Simulation summary

| crystal | symmetry | system | experimental value | functional | remark | result |
|---|---|---|---|---|---|---|
| HfTa5C6 | P4/mmm | - | - | HISS | - | density of states N(E) averaged over approximately E_F ± 0.4 eV 0.226 states/eV per atom |
| TiNi2Al5 | I4/mmm | - | - | r2SCAN+rVV10 | - | V/N 13.6 Å³ per atom |
| tantalum hemicarbide | Pnma | - | Ta2C (P-3m1): volume = 13.77 Å³/atom (293 K, diffraction) | vdW-DF3-opt1 | - | V/N 13.7 Å³ per atom |
| MnPdS2 | R-3m | - | - | HSE06 hybrid DFT | - | density of states N(E) averaged over approximately E_F ± 0.2 eV 0.278 states/eV per atom; spin polarization P close to the Fermi level 4.30 %; maximum local spin moment 3.108 μ_B |
| HfIr3B4 | P-3 | - | - | HISS | - | density of states N(E) averaged over approximately E_F ± 0.4 eV 0.191 states/eV per atom |
| Nb3MoRu2 | - | (010)-cut slab, slab thickness ca. 13 Å, Miller indices {110} in the underlying cubic lattice, Ni substitution at the outermost Ru positions | - | r2SCAN meta-GGA | - | electron work function 4.00 eV |
| RuPtCuAl | Pmmm | - | - | WC | doubtful: it includes the strain energy of another functional's geometry | ΔE_mix vs. P4/mmm Pt2CuAl and P4/mmm Ru2CuAl 24.18 meV atom⁻¹ |
| Fe3CoPd2Ni6 | Pm | Cu_Fe center (next to 9 Ni and 3 Pd), substitution level 1/6 | - | DFT-LDA | - | density of states N(E) averaged over approximately E_F ± 0.4 eV 0.919 states/eV per atom; spin polarization P close to the Fermi level -50.84 %; M_tot per cell 25.77 μ_B; maximum local spin moment 2.908 μ_B |
| ordered YHf0.5Zr0.5N2 | P2/m | neutral Hf_Y center (site 2 of 2), 32 atoms per supercell | - | r2SCAN meta-GGA | - | avg. 1NN radial relaxation around the defect (+ outward, − inward) -0.087 Å; maximum change in position of a host atom 0.089 Å |
| CdPb2Sn3Te5S | P1 | - | - | PET-MAD-S 1.6 (machine-learned potential) | - | V/N 32.1 Å³ per atom |
| Cu4MnTe4 | I-42m | (001) surface, 17.7 Å film | - | GGA-PBEsol | - | density of states N(E) averaged over approximately E_F ± 0.2 eV 0.471 states/eV per atom; spin polarization P close to the Fermi level 45.12 %; maximum local spin moment 3.529 μ_B |
| Ba2LaFeO6 | Fm-3m | - | - | evGW@r2SCAN | - | calculated largest energy gap near the Fermi level 2.472 eV; calculated energy of the lowest unoccupied state relative to the highest occupied state 2.472 eV |
| LiSbS2 | R-3 | neutral V_S center (6-fold site), 48-atom host supercell, chemical potentials taken from the elemental phases | - | GGA-PBEsol | - | formation enthalpy 1.49 eV |
| potassium tribromide (001) surface | P-1 | film thickness 7.0 Å | - | HSE06 hybrid DFT | - | EA 3.60 eV |
| Ge5Si2 | Cm | neutral V_Ge center (site 7 of 10), 42 atoms per supercell | - | GGA-PBEsol | doubtful | M_tot per cell 0.244 μ_B; maximum local spin moment 0.049 μ_B |
| Hf2RuSi2 | C2/m | neutral V_Hf center (15-fold site), 30 atoms per supercell | - | GGA-PBEsol | - | density of states N(E) averaged over approximately E_F ± 0.4 eV 0.516 states/eV per atom |
| CuAlSeTe (010) surface | Cc | film thickness 16.3 Å | - | r2SCAN meta-GGA | - | calculated E_g^dir 1.500 eV |
| Ta2MoN3 | P-62m | neutral V_Mo center, 36 atoms per supercell | - | DFT-LDA | - | density of states N(E) averaged over approximately E_F ± 0.4 eV 0.298 states/eV per atom |
| ordered Cd0.8Zn0.2Te | Cm | neutral V_Cd center (site 1 of 4), 30 atoms per supercell | - | r2SCAN meta-GGA | - | avg. 1NN radial relaxation around the defect (+ outward, − inward) -0.227 Å; maximum change in position of a host atom 0.302 Å |
| Ru6Pt | C2/m | neutral H interstitial, 35-atom cell, Ru-rich | - | r2SCAN+SOC | doubtful: it includes the strain energy of another functional's geometry | formation enthalpy 0.20 eV |
| Ag2SbF8 | C2/m | - | - | BEEF-vdW | doubtful: it includes the strain energy of another functional's geometry | E_f -1.85 eV per atom |
| BaPdTe | - | (110)-cut slab, thickness ≈ 11 Å, indices referred to the ordered cell, Ca substituted for the outermost Ba | - | HSE06 hybrid DFT | - | calculated E_g^dir 1.219 eV |
| HgZnSeTe | Pmn21 | (100) surface, 8.5 Å film | - | optPBE-vdW | doubtful: it includes the strain energy of another functional's geometry | surface energy per unit area 0.25 J m-2 |
| Ti6Cr2C3N5 | P1 | neutral V_Ti center (site 1 of 6), 32 atoms per supercell | - | r2SCAN+rVV10 | - | density of states N(E) averaged over approximately E_F ± 0.4 eV 0.227 states/eV per atom; spin polarization P close to the Fermi level 14.86 %; M_tot per cell 10.24 μ_B; maximum local spin moment 2.335 μ_B |
| AlB2-type TaB2 | P6/mmm | Br substituting for B, 1 in 16 | - | SG4 | - | substitutional energy 8.94 eV |
| Rh6CuAl5 (010) surface | Cmmm | film thickness 12.6 Å | - | r2SCAN+D3(BJ)-ATM | - | electron work function 4.86 eV |
| SrLaAuSTe2 (010) surface | Cmcm | film thickness 14.4 Å | - | r2SCAN meta-GGA | - | calculated E_g^dir 1.033 eV |
| Al6C3N2 | R-3m | - | - | SCAN+rVV10 | - | calculated energy of the lowest unoccupied state relative to the highest occupied state 0.016 eV |
| platinum (110) surface | I4/mmm | film thickness 11.9 Å | Pt (phase not stated): mean surface energy = 2.28 J/m² (at melting point) | OFR2 | doubtful: it includes the strain energy of another functional's geometry | surface energy per unit area 1.63 J m-2 |
| AgCuIn2Se4 | I-42m | (100) surface, 14.8 Å film | - | r2SCAN meta-GGA | - | EA 5.33 eV |
| Pt3Al | I4/mcm | - | - | DFT-LDA | - | density of states N(E) averaged over approximately E_F ± 0.4 eV 0.510 states/eV per atom |
| ZrPS (100) surface | P4/nmm | film thickness 8.9 Å | - | DFT-LDA | - | density of states N(E) averaged over approximately E_F ± 0.2 eV 0.579 states/eV per atom |